{"formula": "TiIrAgCu", "sg": "F-43m", "xc": "GGA-PBEsol", "mean atomic volume [Å3/atom]": 14}
{"formula": "tetragonal K₂HgSnSe₄", "sg": "I-42m, No. 121", "case": "(001) biaxial strain, ε = -3%", "xc": "HSE", "mean atomic volume [Å3/atom]": 28, "measured": "unstrained K2HgSnSe4 (I-42m): volume 28.27 Å³/atom (diffraction)"}
{"formula": "tetragonal Al₅P₂AsN₂", "sg": "I-4m2, No. 119", "case": "at a pressure of 1.5 GPa", "xc": "DFT-LDA", "mean atomic volume [Å3/atom]": 15}
{"formula": "orthorhombic Sr₂IrRuFe₂Si₄", "sg": "C222, No. 21", "xc": "r²SCAN", "remark": "doubtful", "mean atomic volume [Å3/atom]": 18}